{"compound": "Ti3NO3", "space_group": "R-3m", "method": "PBEsol", "cell volume per atom [Å3/atom]": 11}
{"compound": "TaW", "space_group": "Cmmm", "system": "-1.2% biaxial strain in the (001) plane", "method": "WC", "DOS near EF (about ±0.2 eV) [states/eV per atom]": 0.689, "mean Fermi velocity ⟨vF⟩ [10⁵ m/s]": 6.835}
{"compound": "monoclinic Ge₂SiN₄", "space_group": "Cc", "method": "PBEsol", "remark": "doubtful", "orientationally averaged effective hole mass (harmonic average) [m_e]": 1.299}
{"compound": "tetragonal Ni₆GeSi", "space_group": "P4/mmm", "system": "ε_biax = -3% in the (001) plane", "method": "PBE", "E_strained − E_unstrained [meV per atom]": 20.77, "average in-plane stress (tensile positive) [GPa]": -10.58}
{"compound": "hexagonal Ga₂BeP₂S", "space_group": "P6̄m2", "method": "PBE", "cell volume per atom [Å3/atom]": 20}
{"compound": "rhombohedral SbBN₂", "space_group": "R3m", "method": "PET-OMat-S (machine-learned potential)", "remark": "without LO-TO splitting", "highest optical phonon frequency at Γ [cm⁻¹]": 882}
{"compound": "trigonal AlInP₂", "space_group": "P3m1", "method": "PBE", "computed electronic band gap [eV]": 1.5, "experiment": "Al0.5In0.5P (alloy, F-43m): smallest direct gap 2.69 eV (film, 5 K)"}
{"compound": "hcp Ru", "system": "ε_biax = -0.75% in the (101̄0) plane", "method": "GFN1-xTB (tight binding)", "cell volume per atom [Å3/atom]": 14, "experiment": "unstrained Ru (P63/mmc): volume 13.57 Å³/atom (diffraction)"}
{"compound": "rhombohedral MoTi₄C₅", "space_group": "R3̄m", "system": "+1.5% strain applied along the [0001] axis", "method": "PET-MAD-S 1.6 (machine-learned potential)", "cell volume per atom [Å3/atom]": 10}
{"compound": "delta-HfN", "method": "PBE", "density ρ [g/cc]": 13.59, "lattice parameter a [Å]": 4.549, "experiment": "density 13.8 g/cm³ (NaCl type, X-ray density), a = 4.525 Å"}
{"compound": "tetragonal V₂Ba₃O₅F₂", "space_group": "I4/mmm", "method": "r2SCAN", "maximum site-projected spin moment [μB]": 1.720}
{"compound": "tetragonal SnCsI₂Br", "space_group": "P4/mmm", "system": "ε_biax = +2.4% in the (001) plane, all other strains zero", "method": "revPBE", "average in-plane stress (tensile positive) [GPa]": 0.810}
{"compound": "monoclinic TiHfS₄", "space_group": "P2/m", "method": "rev-vdW-DF2", "lowest zone-center optical phonon frequency (negative if imaginary) [cm⁻¹]": -82.19}
{"compound": "orthorhombic CuCsI₃", "space_group": "C222₁", "system": "in the unit cell of CsCuBr₃", "method": "PBEsol", "DOS near EF (about ±0.4 eV) [states/eV per atom]": 0.459}
{"compound": "rhombohedral GeSi₂C₂", "space_group": "R3m", "method": "optB88-vdW", "remark": "doubtful: it includes the strain energy of another functional's geometry", "E_form [eV/atom]": 0.6}
{"compound": "cubic Ti₂Lu₂O₇", "space_group": "Fd3̄m", "system": "in the unit cell of Lu₂Hf₂O₇", "method": "r2SCAN", "computed min. direct gap [eV]": 3.043}
{"compound": "cubic CoTiLa₂O₆", "space_group": "Fm3̄m", "method": "r2SCAN", "net magnetic moment μ [Bohr magnetons per atom]": 0.3}
{"compound": "C14 Mn₂Ti", "system": "+1.5% strain applied along the [11̄00] axis", "method": "PBEsol", "DOS near EF (about ±0.4 eV) [states/eV per atom]": 1.297, "E_strained − E_unstrained [meV per atom]": 1.284, "uniaxial stress σ (positive in tension) [GPa]": 2.418}
{"compound": "Li2VNbO6", "space_group": "R-3", "method": "CHGNet 0.3.0 (machine-learned potential)", "lowest zone-center optical phonon frequency (negative if imaginary) [cm⁻¹]": -230.2}
{"compound": "hexagonal MnTe", "space_group": "P6₃/mmc", "system": "ε_biax = -1% in the (0001) plane", "method": "WC", "mean Fermi velocity ⟨vF⟩ [10⁵ m/s]": 3.212, "maximum site-projected spin moment [μB]": 3.703, "experiment": "MnTe (P63/mmc): ordered moment 4.62 μB (for Mn, at 2 K, by neutron diffraction, on a single crystal)"}
{"compound": "monoclinic V₂CoK₃O₈", "space_group": "C2/m", "method": "r2SCAN", "maximum site-projected spin moment [μB]": 3.050}
{"compound": "HfTiB2", "space_group": "Pmc21", "system": "-4.5% biaxial strain in the (001) plane", "method": "PET-OMat-S (machine-learned potential)", "cell volume per atom [Å3/atom]": 11}
{"compound": "geikielite (MgTiO3)", "space_group": "R-3", "method": "PET-OMat-S (machine-learned potential)", "elastic stiffness constant C44 [GPa]": 73.79, "VRH Poisson's ratio": 0.277, "polycrystalline longitudinal sound velocity [km/s]": 8.452, "polycrystalline transverse sound velocity [km/s]": 4.693, "ΘD (elastic) [K]": 709.5, "experiment": "longitudinal speed of sound 8.38 km/s (ilmenite structure, polycrystal), transverse speed of sound 4.49 km/s (ilmenite structure, polycrystal), Debye temperature 687 K (from elastic constants, from the density and sound velocities measured by Liebermann)"}
{"compound": "rhombohedral Zn₄CdSeTe₄", "space_group": "R3̄m", "method": "MACE-MPA-0 (machine-learned potential)", "cell volume per atom [Å3/atom]": 24}